Calculated properties

- Ca₂SbCl (P3m1): PET-MAD-S 1.6 (machine-learned potential) V/N 34.1 Å³/atom
- wurtzite zinc selenide: r2SCAN meta-GGA V/N 22.7 Å³/atom; vs lab value: volume 22.39 Å³/atom (diffraction)
- Sn3PbSe4 (Pm-3m): r2SCAN meta-GGA V/N 27.8 Å³/atom
- MoSiC₂ (P4̄m2): DFT (PBE) V/N 11.9 Å³/atom
- TiVO4 (I-4m2): DFT (PBE) V/N 11.4 Å³/atom
- Pb₆S₅Se (P2/m): PET-MAD-S 1.6 (machine-learned potential) V/N 27.2 Å³/atom
- ordered LiTa₀.₅Nb₀.₅O₃ (R3): MACE-MPA-0 (machine-learned potential) V/N 11.0 Å³/atom
- ordered Mg₀.₇₅Zn₀.₂₅Se (Pm3̄m): SevenNet-l3i5 (machine-learned potential) V/N 20.6 Å³/atom
- KRb3Na4Te4 (P-43m): SevenNet-0+D3(BJ) (machine-learned potential) V/N 40.5 Å³/atom
- GeSb2Se2Te2 (R3m): vdW-DF-cx V/N 29.0 Å³/atom
- Ta₂ReMoS₈ (Cm): PBE+D3(BJ) V/N 17.6 Å³/atom
- ScIn₂Al₃N₆ (P31m): PET-OMat-S (machine-learned potential) V/N 13.0 Å³/atom
- ordered W₀.₅Mo₀.₅SeTe (Pm): PET-OMat-S+D3(BJ) (machine-learned potential) V/N 22.5 Å³/atom
- BiRuO₃ (R3c): PET-OMat-S (machine-learned potential) V/N 12.4 Å³/atom
- SnGeSc2Sb2S8 (C222): DFT (PBEsol) V/N 22.1 Å³/atom
- matlockite-type BaFI (P4/nmm): DFT (PBEsol) V/N 28.0 Å³/atom; vs lab value: volume 28.74 Å³/atom (diffraction)
- cubic potassium cadmium fluoride (Pm3̄m): r2SCAN meta-GGA V/N 17.0 Å³/atom; vs lab value: KCdF3 (Pnma): volume 16.13 Å³/atom (diffraction)
- SnSeS (P1): PET-OMAD-S+D3(BJ) (machine-learned potential) V/N 22.3 Å³/atom
- RbAlHf2S4O2 (Cmmm): DFT (PBE) V/N 20.9 Å³/atom
- NiAl (R-3m): EAM (force field) V/N 12.2 Å³/atom; vs lab value: NiAl (Pm-3m): volume 11.96 Å³/atom (diffraction)
- ordered SrHf₀.₅Ti₀.₅O₃ (P4mm): DFT (PBEsol) V/N 12.9 Å³/atom
- lithium tetraselenophosphate (Li₃PSe₄) (I4̄2m): r2SCAN meta-GGA V/N 23.0 Å³/atom
- ordered In₀.₈Ga₀.₂P (Imm2): PET-MAD-S 1.6 (machine-learned potential) V/N 24.5 Å³/atom
- Ca₃CdF₈ (Pm3̄m): DFT (PBE) V/N 13.9 Å³/atom